Crystal & Symmetry & System & experiment & Functional & Remark & Result \\
\hline
cubic perovskite CsSrF$_{3}$ & - & - & - & GGA-PBE & - & mean atomic volume 22.6 Å3/atom \\
ordered InTe$_{0.5}$Se$_{0.5}$ & - & freestanding sheet, +2% in-plane biaxial strain & - & PET-OMat-S (machine-learned potential) & - & strain energy 5.494 meV per atom; mean in-plane stress (σ$_{xx}$ + σ$_{yy}$)/2 (negative in compression) 1.078 N/m \\
cubic perovskite SrSnO$_{3}$ & - & uniaxial strain ε = -1% along [001] & unstrained SrSnO3 (Pnma): volume = 13.13 Å³/atom (diffraction) & rev-vdW-DF2 & - & mean atomic volume 13.9 Å3/atom \\
Hf2MnNi & P4/mmm & - & - & MACE-MPA-0 (machine-learned potential) & - & elastic tensor component C$_{44}$ 60.89 GPa; ν$_{H}$ 0.290; longitudinal sound speed in the polycrystalline material 4.219 km s⁻¹; S-wave velocity of the polycrystalline material 2.294 km s⁻¹; Debye temperature (elastic) 303.3 K \\
As2 Ca1 Pd2 & I4/mmm, #139 & (001)-plane biaxial strain: -3% & - & PET-OMat-S (machine-learned potential) & - & lowest zone-center optical phonon frequency (negative if imaginary) 62.11 1/cm \\
Zn2SSe & P3m1 & - & - & GGA-PBE & - & mean atomic volume 21.9 Å3/atom \\
D022 TiAl$_{3}$ & - & - & - & GGA-PBEsol & without LO-TO splitting & highest optical phonon frequency at Γ 349 1/cm \\
Pd1 Pt3 Si2 & Amm2, #38 & (010)-plane biaxial strain: +2% & - & MACE-MPA-0 (machine-learned potential) & - & strain energy 5.856 meV per atom; avg. in-plane stress (+ = tension) 1.537 GPa \\
Zn5S3Te2 & I4/mmm & on the lattice of Sn5S3Te2 & - & LDA & doubtful: the k-mesh, or the interpolation on it, may be too coarse & DOS near E$_{F}$ (about ±0.2 eV) 0.308 states/eV per atom \\
O6 Si2 Sn1 Zn1 & C2/c, #15 & (100)-plane biaxial strain: +0.75% & - & GGA-PBEsol & - & mean atomic volume 13.5 Å3/atom \\
Sc2 Te3 & - & freestanding sheet, uniaxial strain of +2% parallel to the shortest primitive vector & - & GGA-PBEsol & - & ionization potential 5.21 eV \\
La2 Pd2 Sn1 Zn1 & Pc, #7 & (100)-plane biaxial strain: +1.2% & - & GGA-PBEsol & - & longest La bond length in the first coordination shell 3.978 angstrom; lattice strain perpendicular to the (100) planes -2.500 % \\